[DFT (PBE)] BaCO3 (Pmmn): volume = 13.9 Å³/atom [measured: BaCO3 (Pnma): volume = 15.19 Å³/atom (diffraction)]
[hybrid DFT (HSE06)] KAgAu2Se2 (P2/c): enthalpy of formation = -0.52 eV per atom
[DFT (r2SCAN)] LaLiSi (I41md): volume = 23.4 Å³/atom
[r²SCAN+rVV10] Co2(TeO3)Cl2 (P21/m): maximum magnetic moment on an individual atom = 2.50 μB, spontaneous magnetization = 0.00 T, energy gain of the FM state over the most stable alternative spin configuration = -19 meV per magnetic atom
[hybrid DFT (HSE06)] Hf2YbBaO6 (Pmc21): total magnetic moment per atom = 0.00 μB per atom
[hybrid DFT (HSE06)] CoBe2O3 (Cmc21): calculated smallest valence-to-conduction band separation at the same k-point = 4.90 eV
[DFT (PBE)] ordered ScPt2In0.5Al0.5 (P4/mmm): total magnetic moment per atom = 0.00 μB per atom
[r²SCAN+U] MnCuAg2O4 (C2/m): volume = 12.1 Å³/atom
[r²SCAN+U] Co4K3O8 (P-4): volume = 16.0 Å³/atom
[DFT (r2SCAN)] Al4FeRe (F222): density ρ = 7.01 g/cm^3, decomposition energy ΔE_d (compound minus competing phases) = 59 meV/atom, E_coh = 4.70 eV per atom, DOS(E_F) = 0.31 per eV per atom
[DFT (r2SCAN)] MnAuIn (F-43m): density ρ = 9.50 g/cm^3, E_coh = 3.23 eV per atom, DOS(E_F) = 0.585 per eV per atom
[r²SCAN+rVV10] BaK2I4 (I-42d): volume = 41.0 Å³/atom
[DFT (r2SCAN)] Ba9P4Br6 (C2/m): modulus of elasticity in shear = 13 GPa, Young's modulus of elasticity = 32 GPa
[DFT (r2SCAN)] InAuLa (P-62m): density ρ = 9.80 g/cm^3, decomposition energy ΔE_d (compound minus competing phases) = -44 meV/atom, E_coh = 4.12 eV per atom, DOS(E_F) = 0.44 per eV per atom
[DFT (r2SCAN)] Mn3Sn (Pm-3m): total magnetic moment per atom = 1.06 μB per atom
[DFT (r2SCAN)] TbCd2 (P6/mmm): volume = 24.3 Å³/atom [measured: volume = 23.96 Å³/atom (diffraction)]
[DFT (r2SCAN)] SnNiLi (P63/mmc): volume = 15.2 Å³/atom
[r²SCAN with independent particles and HSE06's gap, at 589 nm] ordered Mg0.5Zn0.5SiP2 (Pc), gap: HSE06, wavelength: 589, thickness: 500: refractive index at 589 nm (for photon energies below the direct gap) = 3.14, birefringence at 589 nm (if below the direct band gap) = 0.053
[DFT (r2SCAN)] SnHf3 (Pm-3n): density ρ = 12.58 g/cm^3, decomposition energy ΔE_d (compound minus competing phases) = 50 meV/atom, E_coh = 5.83 eV per atom, DOS(E_F) = 1.17 per eV per atom
[DFT (r2SCAN)] Cu3Tl4F12 (R-3): calculated band-gap energy = 0.96 eV
[DFT (PBE)] boron orthophosphate (BPO4) (C2221): total magnetic moment per atom = 0.00 μB per atom
[DFT (r2SCAN)] InLu3N4 (Pm-3m): calculated band-gap energy = 0.07 eV
[DFT (PBEsol)] CePd2Al5 (Immm): log10 of the Kondo temperature T_K in K = 0.3, Ce 4f⁰ weight in the Kondo model = 1 %, average 4f hybridisation strength Δ in the 3 eV window just below E_F = 65 meV
[hybrid DFT (HSE06)] NaBiTi2O6 (P4mm): calculated smallest valence-to-conduction band separation at the same k-point = 3.99 eV [measured: Na0.5Bi0.5TiO3 (alloy, R3c): optical gap = 3.03 eV (ceramic, UV-visible)]